Computed values

Ca4Au2PbBi (R-3m); PBE; density ρ: 7.334 g/cc; mean nearest-neighbour distance: 3.182 Å; a-axis length: 5.332 Å; lattice parameter c: 26.78 Å; mean bond length between the Au site and its 14 nearest neighbours: 3.520 Å
tetragonal SnCd$_{2}$Te$_{3}$ (I4/mmm), on the lattice of SnGe2Te3; PBE; density of states within about 0.2 eV of the Fermi energy: 0.276 states/eV per atom
monoclinic TiSiO$_{4}$ (P2), +3% biaxial strain in the (100) plane, other dimensions held; rigid-ion Morse (force field); strain energy per atom: 5.107 meV/atom; mean biaxial stress (tension positive): 1.804 GPa
orthorhombic Ga$_{2}$AlSb$_{3}$ (Imm2); PBEsol; volume: 28.8 Å^3/atom
NaSrLaWO6 (F-43m); PBE; density ρ: 5.588 g/cc; mean nearest-neighbour distance: 2.197 Å; a-axis length: 8.569 Å; mean bond length between the Na site and its 12 nearest neighbours: 3.037 Å
orthorhombic SnGeSeTe (Pmn2$_{1}$); optB88-vdW; calculated E$_{g}$: 0.58 eV
Ti$_{2}$CSn MAX phase; PBEsol; volume: 14.5 Å^3/atom
monoclinic PtCu$_{2}$ (C2/m), on the lattice of PtNi2; PBE; mean nearest-neighbour distance: 2.530 Å; mean bond length between the Cu site and its 12 nearest neighbours: 2.606 Å
trigonal Cd$_{4}$SSe$_{2}$Te (P3m1), P3m1 order with 30% unlike pairs; PET-MAD-S 1.6 (machine-learned potential); ΔH$_{f}$: -0.71 eV/atom
HfPtS4 (P2/m), +2.4% biaxial strain in the (100) plane, other dimensions held; HSE06; calculated E$_{g}$: 1.39 eV
orthorhombic Mn$_{2}$PtNi$_{5}$ (Pmmm), -1% uniaxial strain along [100]; PBE; total magnetic moment per atom: 1.15 μB per atom
GeO2 (Pa-3), at 6 GPa; PBE0@PBE; calculated E$_{g}$: 3.80 eV; vs lab value: GeO2 (rutile, P42/mnm) at ambient pressure: band gap 4.68 eV
PbGeSi2O8 (Pm); HSE06; calculated E$_{g}$: 2.20 eV
tetragonal YSc$_{2}$GaN$_{4}$ (I4/mmm); LDA; conduction-band effective mass: 0.29 m0
rock-salt InSb (Fm$\bar{3}$m), +0.5% uniaxial strain along [111]; r2SCAN; calculated E$_{g}$: 0.00 eV; vs lab value: unstrained InSb (zincblende, F-43m): band gap 0.17 eV (300 K)
monoclinic Tl$_{3}$AsSe$_{2}$S (Cm); GLLB-SC; calculated E$_{g}$: 1.09 eV
Ba2FeSnO6 (Cmmm); PBEsol; density of states within about 0.4 eV of the Fermi energy: 0.118 states/eV per atom; largest single-site spin moment (m$_{max}$): 3.214 μ_B; structural energy difference relative to the P4/mmm form: -0.72 meV/atom
Zn2GeSiN4 (P21), +1% biaxial strain in the (001) plane, other dimensions held; PBE; strain energy per atom: 2.908 meV/atom; mean biaxial stress (tension positive): 4.056 GPa
tetragonal FeCoPd (I4mm); PBE; volume: 13.0 Å^3/atom
orthorhombic Mn$_{2}$Au$_{2}$P (Cccm); PBE; ΔH$_{f}$: -0.03 eV/atom
rock-salt NbC (Fm$\bar{3}$m), on the lattice of NbN; PBE; bulk modulus: 359 GPa; vs lab value: unstrained NbC (Fm-3m): bulk modulus 296 GPa
tetragonal RuNiAl$_{2}$ (P4/mmm); PBEsol; volume: 12.6 Å^3/atom
hexagonal SnWS$_{4}$ (P$\bar{6}$m2), at 1 GPa; optB88-vdW; calculated E$_{g}$: 0.00 eV
Rb4GaVF12 (P-3m1), +3% uniaxial strain along [0001], other dimensions held; PET-MAD-S 1.6 (machine-learned potential); strain energy per atom: 1.043 meV/atom; uniaxial tensile stress (negative in compression): 0.615 GPa
tetragonal Ga$_{5}$P$_{2}$As$_{2}$Sb (I$\bar{4}$m2); PW91; calculated E$_{g}$: 0.55 eV
rock-salt HfC (Fm-3m), -0.5% biaxial strain in the (001) plane; PW91; volume: 12.5 Å^3/atom
orthorhombic WMo (Cmmm), +1.5% biaxial strain in the (010) plane; r2SCAN; density of states within about 0.2 eV of the Fermi energy: 0.485 states/eV per atom; average Fermi velocity: 8.500 10⁵ m/s
cubic TiAg$_{3}$ (Pm$\bar{3}$m); PBEsol (remark: without LO-TO splitting); top zone-centre optical mode: 188 cm-1
hexagonal PdNiSi (P$\bar{6}$2m), +3% uniaxial strain along [0001]; PBEsol; ⟨ε$_{⊥}$⟩: -1.267 %
rhombohedral LiVSe$_{2}$ (R$\bar{3}$m), at 2 GPa; PBEsol; total density of states (TDOS) at E$_{F}$: 1.410 states/eV per atom; average Fermi velocity: 0.876 10⁵ m/s; spin polarisation in the vicinity of the Fermi level: 99.95 %; largest single-site spin moment (m$_{max}$): 1.826 μ_B
rhombohedral KLiTa$_{2}$O$_{6}$ (R32); HSE06; calculated minimum vertical band gap: 3.940 eV
CuAu-ordered Ga2PAs (P-4m2), on the lattice of Al2PAs; HSE06@PBE; calculated E$_{g}$: 1.81 eV; vs lab value: unstrained Ga2PAs (alloy, F-43m): band gap 2.0 eV (300 K)